NiFeOS (R3m) | DFT-PBEsol (remark: doubtful) | volume per atom 10.8 Å³/atom
CaMnGa₃ (P4/mmm, #123) | DFT-PBE | a 6.532 Å | unit-cell parameter c 6.608 Å
wurtzite GaN (P6₃mc, #186) | RPBE (remark: without LO-TO splitting) | top zone-centre optical mode 639 1/cm; vs measured: highest zone-centre phonon 692 cm⁻¹ (300 K, inelastic x-ray scattering)
Pt₅SSe₅Te₄ (P3m1, #156) | PBE+D3(BJ) | a 3.876 Å | unit-cell parameter c 24.35 Å | crystallographic density D_x 10.02 g/cm^3 | avg. NN distance r_NN 2.579 Å | shortest Pt–neighbor distance in the first coordination shell 2.514 Å | maximum distance from Pt to its first-shell neighbors 2.640 Å